{"formula": "Cu₁₁In₉(102̄) surface", "sg": "P2/m", "xc": "DFT-r2SCAN", "E_surf [J m-2]": 1.03}
{"formula": "Bi24RhSb7S48", "sg": "P1", "case": "(1-11) surface", "xc": "r²SCAN+rVV10", "E_surf [J m-2]": 0.43}
{"formula": "NaPd₂Si₂", "sg": "I4/mmm", "xc": "DFT-r2SCAN", "density [g/cc]": 5.72, "energy above the convex hull of competing phases [meV per atom]": 25, "cohesion energy [eV/atom]": 4.21, "density of states at the Fermi energy [per eV per atom]": 0.38}
{"formula": "Zr₇In₃N₂", "sg": "Cmmm", "case": "Ta as a dilute alloying solute", "xc": "DFT-r2SCAN", "solution energy of Ta [eV]": 0.03, "Ta dissolution enthalpy under solute-saturated conditions [eV]": 0.03, "change in crystal volume on incorporating a single tantalum impurity [Å³]": 1.0}
{"formula": "PbSnS₂", "sg": "Pmc2₁", "case": "scheme: MBD-FI, parts: layers", "xc": "HSE06+MBD-FI (on r²SCAN+rVV10's structures)", "interlayer binding energy (HSE06+MBD-FI) [meV/Å²]": 31.8}
{"formula": "CoGa₂(111) surface", "sg": "P4/mmm", "xc": "DFT-r2SCAN", "work function φ [eV]": 4.62}
{"formula": "Ba₃TiO₅", "sg": "I4/mcm", "xc": "DFT-r2SCAN", "density [g/cc]": 5.64, "energy above the convex hull of competing phases [meV per atom]": -7, "cohesion energy [eV/atom]": 5.95}
{"formula": "NaPr₂NbO₆", "sg": "P2₁/c", "xc": "the study of doping limits (r²SCAN, against HSE06's band edges)", "p-type pinning energy relative to the VBM [eV]": 1.72, "EC − EF at the n-type doping limit [eV]": 0.73}
{"formula": "hawleyite (cadmium(II) sulfide)", "xc": "optB86b-vdW", "formation energy from the elements [eV/atom]": -0.65, "measured": "formation enthalpy -147.6 kJ/mol (powder, 298 K, oxide melt drop solution calorimetry)"}
{"formula": "Na₂Mg₅(PO₄)₄", "sg": "P1̄", "xc": "a hybrid's calculation of manganese's light (HSE06 ΔSCF on r²SCAN+U's structure, scaled to measurement)", "luminescence energy of divalent manganese [eV]": 1.904}
{"formula": "L21 Ni₂HfSn", "xc": "DFT-r2SCAN", "shear modulus G [GPa]": 57, "modulus of elasticity in tension [GPa]": 153}
{"formula": "Na₂ICl", "sg": "R3̄m", "xc": "DFT-r2SCAN", "formation energy from the elements [eV/atom]": -1.75}